Task: estimate the MACE-MPA-0 (machine-learned potential) result for FeSn2 in P4/mmm.
Answer: C44 14.76 GPa, Poisson's ratio (Voigt–Reuss–Hill average) 0.285, speed of sound (longitudinal, polycrystalline) 3.306 km/s, transverse elastic wave velocity in the polycrystal 1.812 km/s and Debye temperature derived from elastic moduli 219.9 K

Q: What does PET-OMAD-S (machine-learned potential) give for rhombohedral SnSiC2 in #160?
A: The C44 is 91.12 GPa.

Task: estimate the PET-MAD-S 1.6 (machine-learned potential) result for trigonal GaBP2 in #156.
Answer: C44 69.64 GPa, Poisson's ratio (Voigt–Reuss–Hill average) 0.210, empirically predicted hardness HV 12.19 GPa, speed of sound (longitudinal, polycrystalline) 7.646 km/s, transverse elastic wave velocity in the polycrystal 4.633 km/s and Debye temperature derived from elastic moduli 608.4 K

Task: estimate the PET-MAD-S 1.6 (machine-learned potential) result for hexagonal ZrKPBr2 in #187.
Answer: C44 19.52 GPa and Poisson's ratio (Voigt–Reuss–Hill average) 0.366

Q: What does MACE-MPA-0 (machine-learned potential) give for BaPbSn2O6 in P4/mmm?
A: The C44 is 77.48 GPa, the Poisson's ratio (Voigt–Reuss–Hill average) is 0.258, the speed of sound (longitudinal, polycrystalline) is 5.555 km/s, the transverse elastic wave velocity in the polycrystal is 3.171 km/s and the Debye temperature derived from elastic moduli is 432.0 K.

Q: What does GGA-PBEsol give for LiPd2Sn in Fm-3m?
A: The C44 is 64.09 GPa and the Poisson's ratio (Voigt–Reuss–Hill average) is 0.406.

Task: estimate the MACE-MPA-0 (machine-learned potential) result for trigonal Al3N2P in #156.
Answer: C44 62.38 GPa, Poisson's ratio (Voigt–Reuss–Hill average) 0.299, empirically predicted hardness HV 9.877 GPa, speed of sound (longitudinal, polycrystalline) 8.928 km/s, transverse elastic wave velocity in the polycrystal 4.783 km/s and Debye temperature derived from elastic moduli 667.2 K

Q: What does GGA-PBEsol give for tetragonal Hg2SSe in #115 (fixed Cd2SSe cell)?
A: The C44 is 13.49 GPa, the Poisson's ratio (Voigt–Reuss–Hill average) is 0.423, the speed of sound (longitudinal, polycrystalline) is 3.172 km/s, the transverse elastic wave velocity in the polycrystal is 1.160 km/s and the Debye temperature derived from elastic moduli is 131.9 K.

Task: estimate the PET-OMat-S (machine-learned potential) result for trigonal Mg2YbSb2 in #164 (remark: doubtful: it relaxed to a cell whose proportions differ from the given one's by over 8%).
Answer: C44 29.00 GPa, Poisson's ratio (Voigt–Reuss–Hill average) 0.344, speed of sound (longitudinal, polycrystalline) 3.618 km/s, transverse elastic wave velocity in the polycrystal 1.764 km/s and Debye temperature derived from elastic moduli 196.9 K

Q: What does MACE-MPA-0+D3(BJ) (machine-learned potential) give for rhombohedral GaIn2AlO6 in #146?
A: The C44 is 79.00 GPa, the Poisson's ratio (Voigt–Reuss–Hill average) is 0.307, the speed of sound (longitudinal, polycrystalline) is 6.846 km/s, the transverse elastic wave velocity in the polycrystal is 3.611 km/s and the Debye temperature derived from elastic moduli is 541.0 K.

Q: What does PBE+SOC give for δ-NbN (fixed HfN cell)?
A: The C44 is 64.20 GPa, the Poisson's ratio (Voigt–Reuss–Hill average) is 0.308, the speed of sound (longitudinal, polycrystalline) is 6.622 km/s, the transverse elastic wave velocity in the polycrystal is 3.485 km/s and the Debye temperature derived from elastic moduli is 510.4 K.
When unstrained NbN (Fm-3m) is measured, the C44 is 117 GPa (295 K, neutron scattering), the Poisson's ratio is 0.26 (sound velocity) and the Debye temperature is 363 K (calorimetric, heat capacity). When unstrained NbN (hexagonal epsilon-NbN, P63/mmc) is measured, the longitudinal speed of sound is 8.77 km/s (ceramic, 300 K, ultrasonic interferometry) and the transverse speed of sound is 4.91 km/s (ceramic, 300 K, ultrasonic interferometry).

Task: estimate the SevenNet-l3i5 (machine-learned potential) result for rhombohedral SnHfPb2O6 in #160.
Answer: C44 57.90 GPa